Computed values

Formula; Space group; Case; experimental value; Theory; Remark; Result
Nb4Mo; I4/m; -; -; HSE06 hybrid DFT; -; formation energy -0.06 eV atom⁻¹
Sc2SrSnO6; R3; -; -; DFT (PBEsol); -; "minimum optical phonon frequency ω_min at the Γ point (imaginary modes negative) 114.5 cm^-1; ε_∞ (isotropic average) 4.500; mean long-wavelength refractive index 2.121; linear birefringence (e-ray index minus o-ray index) -0.075"
In7Sb2; P-31m; -; -; vdW-DF-cx; -; theoretical energy band gap 0.00 eV
CS14; R-3m; at a pressure of 6 GPa; -; vdW-DF-cx; -; minimum optical phonon frequency ω_min at the Γ point (imaginary modes negative) 40.19 cm^-1
NbIn2; P4/mmm; -; -; PBEsol+DMFT; -; "largest long-lived d-shell local moment in the paramagnetic state 0.088 μ_B; maximum short-time (τ = 0) d-shell moment 1.717 μ_B; effective mass enhancement 1.090"
Zr2Pd; C2/m; -; -; PET-OMat-S (machine-learned potential); -; maximum zone-centre vibrational frequency of the computational cell 212.5 cm^-1
BeNaAgSiSe4; I-4; [110] axis strained uniaxially by -2.4%; -; DFT-LDA; -; theoretical energy band gap 1.36 eV
Sc2ZrZn; P4/mmm; -; -; HSE06 hybrid DFT; -; mean carrier speed at the Fermi energy 2.850 10⁵ m/s
ZrSn2Te6; C2/m; -; -; DFT-LDA; -; average DOS within approximately ±0.2 eV of the Fermi level 0.598 states/eV per atom
YSbO4; P21/c; -; -; DFT (PBEsol); -; "minimum optical phonon frequency ω_min at the Γ point (imaginary modes negative) 62.58 cm^-1; ε_∞ (isotropic average) 4.373; mean long-wavelength refractive index 2.091"
MnRhPtAl; F-43m; -; -; DFT-LDA; -; "average DOS within approximately ±0.2 eV of the Fermi level 0.522 states/eV per atom; mean carrier speed at the Fermi energy 4.199 10⁵ m/s; electron spin polarization in an energy window around E_F -23.40 %; largest on-site spin moment 3.670 μ_B"
VNb2CN2; Amm2; -; -; optB88-vdW; -; average DOS within approximately ±0.2 eV of the Fermi level 0.493 states/eV per atom
ordered MgS0.5Te0.5; R-3m; -; -; GW (G₀W₀@r2SCAN); -; theoretical energy band gap 1.51 eV
SrAl2O4; Ama2; -; SrAl2O4 (P21): volume = 13.71 Å³/atom (diffraction); SevenNet-0 (machine-learned potential); -; V/N 14.2 Å^3/atom
Al4S4TeSe; Cm; -; -; HSE06+D3(BJ); -; formation energy -1.06 eV atom⁻¹
ordered PbS0.6Se0.4; R-3m; ε = -4.5% along [0001], all other strain components zero; -; SevenNet-l3i5 (machine-learned potential); without LO-TO splitting; ω_max(Γ) 232 cm^-1
KAlSe2; C2; -; -; vdW-DF3-opt1; -; V/N 32.3 Å^3/atom
TaCu3; Pm-3m; -; -; SevenNet-0 (machine-learned potential); -; formation energy 0.16 eV atom⁻¹
Fr3HBr2; P-3m1; -; -; DFT (PBEsol); -; static relative permittivity 7.5
MgSc2Pd3; P4/mmm; -; -; r2SCAN meta-GGA; -; bulk resistivity × MFP, c direction 7.892 10⁻¹⁶ Ω m²
CoNiAg; I4mm; -; -; RPA@PBEsol; doubtful: it includes the strain energy of another functional's geometry; formation energy 0.18 eV atom⁻¹
Ca2ZnNi2; Immm; (100) plane strained biaxially by +1.6%; -; HSEsol; -; theoretical energy band gap 0.00 eV
BiCuO2; P63/mmc; -; -; CAM-B3LYP; -; median optical transition energy 10.29 eV
ordered In0.25Ga0.5Al0.25Sb0.5As0.5; Cm; [001] axis strained uniaxially by -1%; -; r2SCAN meta-GGA; -; minimum optical phonon frequency ω_min at the Γ point (imaginary modes negative) 48.53 cm^-1